{"compound": "monoclinic NbOBrI", "space_group": "C2, no. 5", "system": "2D form, 1-layer slab", "method": "PBE+D2", "remark": "doubtful: it includes the strain energy of another functional's geometry", "enthalpy of formation [eV/atom]": -1.6}
{"compound": "NbWO4", "space_group": "Cmmm", "method": "DFT-PBE", "enthalpy of formation [eV/atom]": -2.2}
{"compound": "monoclinic hafnium platinum sulfide HfPtS4", "space_group": "P2/m, no. 10", "system": "2D form, 1-layer slab", "method": "PBE+D3(BJ)", "enthalpy of formation [eV/atom]": -0.9}
{"compound": "monoclinic Zn3CdS3Se", "space_group": "Cm, no. 8", "method": "optB88-vdW", "enthalpy of formation [eV/atom]": -0.8}
{"compound": "γ-GaSe", "space_group": "R3m", "method": "SevenNet-l3i5+D3(BJ) (machine-learned potential)", "enthalpy of formation [eV/atom]": -0.6, "experiment": "GaSe (phase not stated): formation enthalpy = -161.2 kJ/mol"}
{"compound": "orthorhombic In2NCl", "space_group": "Pmn21, no. 31", "method": "DFT (LDA)", "remark": "doubtful: it includes the strain energy of another functional's geometry", "enthalpy of formation [eV/atom]": -0.3}
{"compound": "hexagonal WAl5 intermetallic", "space_group": "P6322, no. 182", "method": "DFT-PBE", "enthalpy of formation [eV/atom]": -0.2}
{"compound": "delafossite LaCuO2", "space_group": "R-3m", "method": "SevenNet-0 (machine-learned potential)", "enthalpy of formation [eV/atom]": -2.4}
{"compound": "TaNbTi6Si8", "space_group": "Fmmm", "method": "revPBE", "enthalpy of formation [eV/atom]": -0.5}
{"compound": "trigonal bismuth yttrium lutetium oxide Bi3YLu2O9", "space_group": "P31m, no. 157", "method": "SevenNet-0 (machine-learned potential)", "enthalpy of formation [eV/atom]": -2.4}
{"compound": "trigonal C2As2Te", "space_group": "P-3m1, no. 164", "system": "2D form, 1-layer slab", "method": "PET-OMAD-S (machine-learned potential)", "remark": "doubtful: it includes the strain energy of another functional's geometry", "enthalpy of formation [eV/atom]": 0.9}
{"compound": "tetragonal Ba2SrCaZr4O12", "space_group": "I4/mmm, no. 139", "method": "DFT (LDA)", "remark": "doubtful: it includes the strain energy of another functional's geometry", "enthalpy of formation [eV/atom]": -3.6}
{"compound": "monoclinic Hf2ZrSe3Te3", "space_group": "Cm, no. 8", "method": "PBE+D3(BJ)", "enthalpy of formation [eV/atom]": -1.1}
{"compound": "As4S3Se3", "system": "sheet", "method": "DFT-PBE", "enthalpy of formation [eV/atom]": -0.1}
{"compound": "monoclinic MoReS2Se2", "space_group": "Cm, no. 8", "system": "2D form, 1-layer slab", "method": "PET-OMat-S (machine-learned potential)", "remark": "doubtful: it includes the strain energy of another functional's geometry", "enthalpy of formation [eV/atom]": -0.5}
{"compound": "cubic strontium cobalt hydride Sr2CoH6", "space_group": "Fm-3m, no. 225", "method": "DFT-PBE", "enthalpy of formation [eV/atom]": -0.5}
{"compound": "orthorhombic Zr4CN3", "space_group": "Cmmm, no. 65", "method": "DFT-r2SCAN", "enthalpy of formation [eV/atom]": -1.8}
{"compound": "LiTaO3", "space_group": "R-3c", "method": "DFT-PBE", "enthalpy of formation [eV/atom]": -2.7, "experiment": "LiTaO3 (rhombohedral, R3c): formation enthalpy = -1416 kJ/mol (powder, 298 K, oxide melt solution calorimetry with thermochemical cycle)"}
{"compound": "orthorhombic TaWCN", "space_group": "Pmm2, no. 25", "method": "DFT (LDA)", "remark": "doubtful: it includes the strain energy of another functional's geometry", "enthalpy of formation [eV/atom]": -1.0}
{"compound": "orthorhombic barium strontium sulfide Ba3SrS6", "space_group": "Imm2, no. 44", "method": "WC", "remark": "doubtful: it includes the strain energy of another functional's geometry", "enthalpy of formation [eV/atom]": -1.7}
{"compound": "cubic potassium magnesium zinc fluoride K2MgZnF6", "space_group": "Fm-3m, no. 225", "method": "r2SCAN+D3(BJ)", "enthalpy of formation [eV/atom]": -3.2}
{"compound": "monoclinic niobium arsenide NbAs2", "space_group": "C2/m, no. 12", "method": "PET-MAD-S 1.6 (machine-learned potential)", "enthalpy of formation [eV/atom]": -0.6}
{"compound": "orthorhombic indium gallium aluminum phosphide InGaAl4P6", "space_group": "C222, no. 21", "method": "PW91", "remark": "doubtful: it includes the strain energy of another functional's geometry", "enthalpy of formation [eV/atom]": -0.6}
{"compound": "CuPt-ordered InGaSb2", "space_group": "R3m, no. 160", "method": "DFT-r2SCAN", "enthalpy of formation [eV/atom]": -0.2}
{"compound": "monoclinic As4P3I3", "space_group": "Cm, no. 8", "system": "2D form, 1-layer slab", "method": "PBE+D3(BJ)", "enthalpy of formation [eV/atom]": 0.2}
{"compound": "HfGe2", "space_group": "Cmcm", "method": "DFT-PBEsol", "enthalpy of formation [eV/atom]": -0.6}
{"compound": "alpha-Mg3Bi2", "method": "PET-OMat-S (machine-learned potential)", "enthalpy of formation [eV/atom]": -0.2, "experiment": "formation enthalpy = -155 kJ/mol (La2O3 type (D5_2), 298 K)"}
{"compound": "Ba5CdO6", "space_group": "Pmmm", "method": "SevenNet-l3i5 (machine-learned potential)", "enthalpy of formation [eV/atom]": -2.2}
{"compound": "hexagonal PrHg2 intermetallic", "space_group": "P6/mmm, no. 191", "method": "DFT-r2SCAN", "remark": "not the ground state; doubtful: it includes the strain energy of another functional's geometry", "enthalpy of formation [eV/atom]": -0.7}
{"compound": "fergusonite YNbO4", "space_group": "C2/c, no. 15", "method": "optB88-vdW", "remark": "doubtful: it includes the strain energy of another functional's geometry", "enthalpy of formation [eV/atom]": -3.5}
{"compound": "trigonal Cu6Te2SSe3", "space_group": "P3m1, no. 156", "method": "MACE-MPA-0 (machine-learned potential)", "enthalpy of formation [eV/atom]": -0.1}
{"compound": "ZrCl4", "space_group": "P2/c", "method": "r2SCAN+rVV10", "remark": "doubtful: it includes the strain energy of another functional's geometry", "enthalpy of formation [eV/atom]": -2.1, "experiment": "formation enthalpy = -980.5 kJ/mol (single crystal, 298 K)"}